{"formula": "KNbO3", "sg": "#221", "xc": "r2SCAN+D3(BJ)-ATM", "mean atomic volume [A^3/atom]": 13, "expt.": "KNbO3 (P4mm): volume 12.98 Å³/atom (diffraction)"}
{"formula": "KScNb2O6", "sg": "#121", "xc": "SevenNet-l3i5 (machine-learned potential)", "mean atomic volume [A^3/atom]": 13}